Computed values

Compound & Symmetry & Case & experiment & Theory & Remark & Result \\
\hline
Ba₂HfPdO₆ & Fm3̄m & - & - & PBEsol+DMFT & - & highest long-lived on-site d-electron moment in the paramagnetic (PM) phase 0.036 μB; largest instantaneous d-shell moment m_inst 1.103 μB \\
CoZnSn₂O₆ & R3 & - & - & HSE06 & - & maximum site-projected spin moment 2.696 μB \\
BaAu2GaGe & I-4m2 & -0.75% biaxial strain in the (110) plane & - & r2SCAN & - & density of states within about 0.2 eV of the Fermi energy 0.434 states/eV per atom; energy difference ΔE with respect to the unstrained lattice 0.541 meV/atom; mean in-plane stress σ∥ (positive = tensile) -0.494 GPa \\
KCaBr₃ & Cmcm & - & - & PET-OMat-S (machine-learned potential) & without LO-TO splitting & top zone-centre optical mode 206 cm-1 \\
V₄WRu & Cmmm & -3% biaxial strain in the (001) plane, other dimensions held & - & r2SCAN & without LO-TO splitting & top zone-centre optical mode 372 cm-1 \\
NbCu₂ & I4/mmm & on the lattice of NbPt2 & - & PBEsol & - & density of states within about 0.2 eV of the Fermi energy 1.065 states/eV per atom; mean Fermi velocity ⟨vF⟩ 2.775 10⁵ m/s \\
CBrN & Pmmn & at 4 GPa & CBrN (Pmmn) at ambient pressure: highest zone-centre phonon = 2190 cm⁻¹ (polycrystal, 78 K, Raman) & HSE06+D3 & without LO-TO splitting & top zone-centre optical mode 2344 cm-1 \\
PtPdSi₄ & P4/mmm & at 15 GPa & - & PBEsol & - & V/N 15 Å³/atom \\
ordered Cd₀.₇₅Zn₀.₂₅Se & R3m & - & - & HSE06 & - & computed min. direct gap 1.565 eV \\
HOF & P2₁2₁2₁ & at 4 GPa & - & MACE-MPA-0+D3(BJ) (machine-learned potential) & doubtful: it relaxed to a cell whose proportions differ from the given one's by over 8% & lowest optical-branch frequency at the BZ center (negative for an imaginary mode) 111.7 cm-1 \\
Cd₂SnS₂Se & P3m1 & - & - & optPBE-vdW & - & B0 61 GPa \\
Pb₂Ge₂PAs₃ & C2 & on the lattice of Cd2Ge2PAs3 & - & r2SCAN & without LO-TO splitting & top zone-centre optical mode 393 cm-1 \\
Sr2MnO3 & Immm & +1% uniaxial strain along [010] & - & HSE06 & - & V/N 15 Å³/atom \\
LaAuSe₂ & Pnnm & - & - & HSE06 & - & computed bandgap energy 2.3 eV \\
Mg₆Ti₂NbPb₃ & C2/m & - & - & HSE06 & - & computed bandgap energy 0.0 eV \\
Y6In3PN2 & C2/m & on the lattice of Sc6In3PN2 & - & HSE06 & - & density of states within about 0.4 eV of the Fermi energy 0.325 states/eV per atom \\
Sc₄La & I4/m & - & - & MS1 & - & V/N 27 Å³/atom \\
ZrHfS3Te & P3m1 & - & - & rVV10 & - & lowest optical-branch frequency at the BZ center (negative for an imaginary mode) 17.98 cm-1 \\
CaOsRuO₆ & P312 & - & - & PBEsol & doubtful & V/N 13 Å³/atom \\
AgCo₂BO₄ & I4̄2m & - & - & r2SCAN & not the ground state; without LO-TO splitting & top zone-centre optical mode 867 cm-1 \\
In3RhGa2 & Immm & - & - & MS-PBEl & - & V/N 20 Å³/atom \\
La₂SrIn & P4/mmm & - & - & mBEEF & doubtful: it relaxed to a cell whose proportions differ from the given one's by over 8% & V/N 39 Å³/atom \\
HfW₂TiO₈ & Imm2 & - & - & PBEsol & - & formation enthalpy -2.5 eV/atom \\
beta-Be₃N₂ & - & +1.2% biaxial strain in the (0001) plane & - & HSE06 & - & strain along the (0001) plane normal -0.410 % \\